DFT (PBEsol) predicts that Be$_2$Ge [Fm$\bar{3}$m, #225] ((110)-plane biaxial strain: +0.75%) has a lowest optical phonon frequency at Γ (imaginary shown as negative) of 354.6 1/cm.

PET-OMat-S (machine-learned potential) predicts that In₂GaAlSb₄ [I-4] has a lowest optical phonon frequency at Γ (imaginary shown as negative) of 44.28 1/cm.

DFT (PBEsol) gives GaAlPAs [Pmc2$_1$, #26] (1 GPa) a lowest optical phonon frequency at Γ (imaginary shown as negative) of 66.81 1/cm.

DFT (PBEsol) predicts that InAuO$_2$ [P6$_3$/mmc, #194] has a lowest optical phonon frequency at Γ (imaginary shown as negative) of 35.71 1/cm.

rev-vdW-DF2 predicts that SnOS [P3m1, #156] has a lowest optical phonon frequency at Γ (imaginary shown as negative) of 226.9 1/cm.

r2SCAN meta-GGA predicts that a nanosheet of gallium selenide has a lowest optical phonon frequency at Γ (imaginary shown as negative) of 58.49 1/cm.

PET-OMAD-S+D3(BJ) (machine-learned potential) gives Zn$_3$Cd$_4$S$_7$ [Imm2, #44] a lowest optical phonon frequency at Γ (imaginary shown as negative) of 34.33 1/cm.

PET-OMat-S+D3(BJ) (machine-learned potential) predicts that WSTe [R3m] (-0.5% biaxial strain in the (0001) plane) has a lowest optical phonon frequency at Γ (imaginary shown as negative) of 155.2 1/cm.

PET-OMat-S (machine-learned potential) gives BaPb2Sb2 [Cmc21] a lowest optical phonon frequency at Γ (imaginary shown as negative) of 33.11 1/cm.

PET-OMat-S (machine-learned potential) predicts that NiFe$_4$ [Fmmm, #69] has a lowest optical phonon frequency at Γ (imaginary shown as negative) of 51.13 1/cm.

DFT (PBE) predicts that 8H-zinc sulphide (+4.5% strain along [0001], no Poisson relaxation) has a lowest optical phonon frequency at Γ (imaginary shown as negative) of 33.06 1/cm, a mean high-frequency relative permittivity of 6.007 and an orientationally averaged refractive index in the long-wavelength limit of 2.451. Experimentally, unstrained ZnS (F-43m) has a refractive index of 2.364 (at 600 nm, minimum deviation in a prism). Experimentally, unstrained ZnS (zincblende, F-43m) has an electronic permittivity of 5.07.

MACE-MPA-0 (machine-learned potential) gives SnAuNi$_2$ [F$\bar{4}$3m, #216] a lowest optical phonon frequency at Γ (imaginary shown as negative) of 99.29 1/cm.

PET-OMat-S (machine-learned potential) gives Al5Ga2N7 [R3m] a lowest optical phonon frequency at Γ (imaginary shown as negative) of 82.62 1/cm.

PET-OMat-S (machine-learned potential) predicts that InGaPAs [R3m] has a lowest optical phonon frequency at Γ (imaginary shown as negative) of 53.73 1/cm.

PBE+D3(BJ) predicts that indium monotelluride [C2/m, #12] has a lowest optical phonon frequency at Γ (imaginary shown as negative) of 44.46 1/cm.

GFN1-xTB (tight binding) predicts that CuAu-I Al$_{0.5}$Ga$_{0.5}$As has a lowest optical phonon frequency at Γ (imaginary shown as negative) of 56.56 1/cm.